First-principles data

vdW-DF3-opt2 run on orthorhombic NbP in Cmcm, no. 63 finished: computed band gap Eg = 0.00 eV; vs measured: NbP (non-centrosymmetric tetragonal, I41md): band gap = 0 eV (metallic, no gap)
WC run on orthorhombic TaZr₃ in Pmm2, no. 25 finished: computed band gap Eg = 0.00 eV
AM05 run on NbMo2 in Cmmm finished: computed band gap Eg = 0.00 eV
r²SCAN run on CsK2Rb2F5 in C2/m finished: computed band gap Eg = 6.42 eV
r²SCAN run on cubic ZrAuAl in F4̄3m, no. 216, +2% biaxial strain in the (001) plane, other dimensions held finished: computed band gap Eg = 0.66 eV
PBEsol+DMFT run on MnAg2AuS4 in I-42m, +1% biaxial strain in the (001) plane finished: computed band gap Eg = 0.00 eV
r²SCAN run on tetragonal CuGeP₂ in I4̄2d, no. 122, +1% biaxial strain in the (001) plane finished: computed band gap Eg = 0.00 eV
rVV10 run on trigonal HfTi₂S₅Se in P3m1, no. 156 finished: computed band gap Eg = 0.00 eV
HSE run on hexagonal SrSi₂ in P6₃mc, no. 186 finished: computed band gap Eg = 0.00 eV; vs measured: SrSi2 (SrSi2 type, P4332): band gap = 0.04 eV (thermal gap from carrier density at 180-300 K, Hall carrier density)
GGA-PBEsol run on orthorhombic NaAgSe in Cmme, no. 67 finished: computed band gap Eg = 1.80 eV
HSE run on MgV2S6 in C2/m, +3% biaxial strain in the (001) plane, other dimensions held finished: computed band gap Eg = 1.45 eV
vdW-DF3-opt2 run on monoclinic NiCuAl₂ in Cm, no. 8 finished: computed band gap Eg = 0.00 eV
HSE run on trigonal Ir₂Al₃ in P3̄m1, no. 164 finished: computed band gap Eg = 0.00 eV
PBEsol+D3(BJ) run on orthorhombic CdHg₂S₃ in Cmc2₁, no. 36 (remark: doubtful: the gap is so narrow that the bands may be crossed or inverted) finished: computed band gap Eg = 0.05 eV
r²SCAN run on orthorhombic Mn₃Ga₂Al in Cmmm, no. 65, +1.5% shear strain between [010] and [001] finished: computed band gap Eg = 0.00 eV
r²SCAN run on cubic Be₃HgTe₄ in P4̄3m, no. 215 finished: computed band gap Eg = 1.30 eV
HSE06+D3 run on CIN in R3m finished: computed band gap Eg = 5.77 eV
PBEsol+D3(BJ) run on RbLiZnO2 in I-4m2 finished: computed band gap Eg = 2.19 eV
HSE run on tetragonal Ca₃MgRh₄N₄ in I4̄2m, no. 121 finished: computed band gap Eg = 0.00 eV
HSE run on hexagonal CaAuSi in P6̄m2, no. 187 finished: computed band gap Eg = 0.00 eV
HSE run on NaLiMgTe2 in I-4m2 finished: computed band gap Eg = 2.41 eV
HSE run on monoclinic ZrO₂ in P2₁/c, no. 14, at 5 GPa finished: computed band gap Eg = 5.42 eV; vs measured: ZrO2 (monoclinic, P21/c) at ambient pressure: band gap = 5.83 eV (direct)
HSE06+D3 run on GaSeCl in P21/m, on the lattice of GaSCl finished: computed band gap Eg = 3.32 eV
HISS+SOC run on tetragonal K₂CdSnS₄ in I4̄, no. 82, at 2 GPa finished: computed band gap Eg = 3.37 eV; vs measured: K2CdSnS4 (monoclinic) at ambient pressure: band gap = 2.2 eV